DFT results

* LuNiP (F-43m, cubic): PBEsol heat of formation -0.99 eV/atom
* ordered Bi2Se1.5S1.5 (P2/m, monoclinic): r2SCAN+D4 heat of formation -0.45 eV/atom
* TiMoTe4 (Pmn21, orthorhombic), ultrathin sheet, 1-layer-thick film: r2SCAN+D3(BJ) heat of formation -0.32 eV/atom
* YB2C2 (P4/mbm, tetragonal): PBE heat of formation -0.51 eV/atom
* Mn3S2Se (Immm, orthorhombic): LDA (remark: doubtful) heat of formation -0.29 eV/atom
* GaAl5 (C2/m, monoclinic): PBE+rVV10L (remark: doubtful: it includes the strain energy of another functional's geometry) heat of formation 0.01 eV/atom
* Si3H (P-3m1), sheet, 1 layer: r2SCAN (remark: doubtful: it includes the strain energy of another functional's geometry) heat of formation 0.03 eV/atom
* FeSi-type PtAl: r2SCAN (remark: doubtful: it includes the strain energy of another functional's geometry) heat of formation -1.12 eV/atom; vs lab value: formation enthalpy -199.9 kJ/mol (quoted from the de Boer and Pretorius compilations)
* HfSn2GeO8 (P2/m, monoclinic): SevenNet-l3i5 (machine-learned potential) heat of formation -2.08 eV/atom
* ThTe2I2 (C2/m, monoclinic): LDA (remark: doubtful: it includes the strain energy of another functional's geometry) heat of formation -1.16 eV/atom
* Ga4PBi2Sb (I-42m, tetragonal): LAK (remark: doubtful: it includes the strain energy of another functional's geometry) heat of formation -0.15 eV/atom
* ordered In0.4Ga0.6As (R3m, rhombohedral): PBE (remark: doubtful: it includes the strain energy of another functional's geometry) heat of formation -0.27 eV/atom